Computed values

Measurements on PbTe (Fm-3m) find a volume of 33.73 Å³/atom (diffraction).
Task: estimate the r²SCAN+rVV10 result for rock-salt PbTe.
Answer: volume 34.2 A^3/atom

Task: estimate the r2SCAN result for palladium beryllium boride (PdBe3B) [R3m].
Answer: volume 9.8 A^3/atom

When SmOBr (P4/nmm) is measured, the volume is 20.50 Å³/atom (diffraction).
Task: estimate the optB86b-vdW result for SmOBr [P4/nmm].
Answer: volume 20.4 A^3/atom

When GdAg2 (I4/mmm) is measured, the volume is 21.84 Å³/atom (diffraction).
Q: What does PBE give for intermetallic GdAg2 [I4/mmm]?
A: The volume is 22.4 A^3/atom.

Task: estimate the r2SCAN result for intermetallic RhPdAl2 [P4/mmm].
Answer: volume 13.7 A^3/atom

Task: estimate the r²SCAN+U result for potassium nickel iridium oxide (K2NiIrO6) [C2/c].
Answer: volume 14.4 A^3/atom

Q: What does r²SCAN+U give for KMo2O6 [P4/mmm]?
A: The volume is 12.8 A^3/atom.

Q: What does r2SCAN give for Y2PS [R-3m]?
A: The volume is 22.1 A^3/atom.

Task: estimate the r²SCAN+rVV10 result for sodium tantalum sulfide (Na3TaS4) [P-43m].
Answer: volume 40.0 A^3/atom

Q: What does PBE give for lanthanum nickel ruthenium boride (LaNi3RuB4) [P-1]?
A: The volume is 11.6 A^3/atom.

Task: estimate the r2SCAN result for magnesium gold oxide (MgAu2O4) [I4_1/a].
Answer: volume 11.8 A^3/atom

Task: estimate the r²SCAN+rVV10 result for chromium thorium fluoride (CrThF6) [P2/c].
Answer: volume 14.6 A^3/atom

Task: estimate the r²SCAN+rVV10 result for Ca2LuTaO6 [P21/c].
Answer: volume 12.7 A^3/atom

Task: estimate the PBE result for sodium yttrium telluride (NaYTe2) [R-3m].
Answer: volume 32.1 A^3/atom

Task: estimate the r²SCAN+rVV10 result for potassium palladium bromide (KPd3Br7) [R3].
Answer: volume 27.2 A^3/atom

Task: estimate the r2SCAN result for manganese nickel hydride (MnNi3H) [Pm-3m].
Answer: volume 9.4 A^3/atom

Task: estimate the r2SCAN result for CmAu2Ge2 [P2_1/m].
Answer: volume 20.4 A^3/atom

As measured, Cs2NaAlF6 (R-3m) has a volume of 16.46 Å³/atom (diffraction).
Q: What does PBE give for cesium sodium aluminum fluoride (Cs2NaAlF6) [R-3m]?
A: The volume is 17.4 A^3/atom.

Q: What does r²SCAN+rVV10 give for TlCaBr3 [Pnma]?
A: The volume is 32.6 A^3/atom.

Q: What does r2SCAN give for titanium chromium hydride (TiCr2H6) [Immm]?
A: The volume is 6.8 A^3/atom.

Q: What does PBE give for niobium vanadium fluoride (NbVF6) [I4/m]?
A: The volume is 16.3 A^3/atom.

As measured, LiBeAs (P4/nmm) has a volume of 14.57 Å³/atom (diffraction).
Task: estimate the HSE06 result for LiBeAs [F-43m].
Answer: volume 13.3 A^3/atom

Q: What does r2SCAN give for RaNiMn2O6 [P-31m]?
A: The volume is 13.7 A^3/atom.

Task: estimate the r²SCAN+rVV10 result for CaBi2Te4 [Pnma].
Answer: volume 34.5 A^3/atom